Calculated properties

According to r²SCAN, B2 TiRu [Pm-3m] has a volume per atom of 14 Å³ per atom. As measured, it has a volume of 14.47 Å³/atom (diffraction).
At the PBE0 level, alpha-MoSi$_{2}$ shows a volume per atom of 13 Å³ per atom. Experimentally, it has a volume of 13.42 Å³/atom (diffraction).
At the revTPSS level, Nb3Br8 [R-3m] (remark: it relaxed far from the starting structure) shows a volume per atom of 29 Å³ per atom. In the lab, it shows a volume of 25.64 Å³/atom (diffraction).
According to LAK, Nb4AlC3 [P63/mmc] has a volume per atom of 13 Å³ per atom.
According to LDA, Nb$_{2}$Tl$_{4}$S$_{11}$ [P-1, No. 2] has a volume per atom of 23 Å³ per atom. Experiment gives it a volume of 25.44 Å³/atom (diffraction).
At the HSEsol level, alpha-La$_{2}$S$_{3}$ shows a volume per atom of 24 Å³ per atom. In experiments on La2S3 (Pnma), the volume is 25.78 Å³/atom (diffraction).
According to PBE0, Sn$_{3}$Sc$_{5}$ [P6$_{3}$/mcm, No. 193] has a volume per atom of 23 Å³ per atom. When it is measured, the volume is 22.85 Å³/atom (diffraction).
According to r²SCAN, orthorhombic FeLaO$_{3}$ has a volume per atom of 12 Å³ per atom. Experimentally, it has a volume of 12.11 Å³/atom (diffraction).
According to vdW-DF-cx, Ba$_{2}$B$_{6}$O$_{13}$H$_{4}$ [P2$_{1}$, No. 4] has a volume per atom of 10 Å³ per atom. Experimentally, Ba2B6O13H4 (P21) has a volume of 9.86 Å³/atom (296 K, diffraction).
According to r²SCAN, NaMgF3 [Pnma] has a volume per atom of 11 Å³ per atom. Experiment gives NaMgF3 (Pnma) a volume of 11.16 Å³/atom (75 K, diffraction).
According to RPBE, VLaI$_{5}$O$_{16}$ [P2$_{1}$/c, No. 14] has a volume per atom of 18 Å³ per atom. Experimentally, it has a volume of 15.52 Å³/atom (293 K, diffraction).
At the r2SCAN+rVV10 level, Cs$_{3}$Sb$_{2}$Br$_{9}$ [P-3m1, No. 164] shows a volume per atom of 37 Å³ per atom. In the lab, it shows a volume of 37.80 Å³/atom (diffraction).